Calculated properties

triclinic Ni1 P4 Pt1 in P-1 | r2SCAN+D4 | net magnetic moment: 0.0 μB per atom
hexagonal Na1 S1 Se1 Ta1 in P6<sub>3</sub>mc, (10-12)-oriented surface | r2SCAN+rVV10 (remark: may be polar) | surface energy: 1.0 J/m²
monoclinic Ga1 N3 Sr3 in P2<sub>1</sub>/c | r2SCAN+rVV10 | volume: 17 Å³ per atom [measured: Ga1 N3 Sr3 (P63/m): volume 19.25 Å³/atom (235 K, diffraction)]
B2 LiPd, compare: elements | RPBE | volume in RPBE: 14.01 Å³ per atom | formation energy in RPBE: -0.415 eV per atom [measured: volume 13.19 Å³/atom (diffraction)]
tetragonal Al7 Mn7 Ni2 in P4/mmm | r2SCAN | density: 5.39 g/cm³ | energy above competing phases: 12 meV/atom | cohesive energy: 3.93 eV/atom | states at Fermi level: 0.45 per eV per atom
monoclinic ordered PdGa<sub>0.5</sub>Al<sub>0.5</sub>Ge<sub>2</sub>Ir<sub>2</sub>Te<sub>3</sub> in P2<sub>1</sub>, (100)-oriented surface, slab: large | the study of adsorption in HSE06+D4 (starting from r2SCAN+rVV10's structures) | adsorption energy of CO by HSE06+D4: -0.72 eV
rhombohedral Au2 C2 Si1 Ti4 in R3m | r2SCAN | bulk modulus: 164 GPa
orthorhombic B2 F1 Li6 O6 Rb1 in Pnma | r2SCAN | electronic permittivity by r2SCAN: 2.36
monoclinic Ir3 Ni1 O6 in P2/m | r2SCAN | largest atomic moment: 1.57 μB | magnetisation: 0.17 T | size of the spin polarisation at Fermi level: 50 % | lead of parallel spins over the best other order: 12 meV per magnetic atom
tetragonal Ba3 Se5 V1 in I4/mcm | HSE06 | calculated band gap: 1.3 eV
monoclinic Li1 O32 Sr15 in Cm, (-111)-oriented surface | r2SCAN | surface energy: 0.3 J/m²
rhombohedral Ag3 Se1 Ta1 Te3 in R3m, donors: 5, acceptors: 5, bias: 0.3 | Kwant, on bands from HSE06 with spin-orbit coupling (remark: or more, for an indirect gap, without phonons) | tunnelling resistance at zero bias: 5 log₁₀ of Ω cm²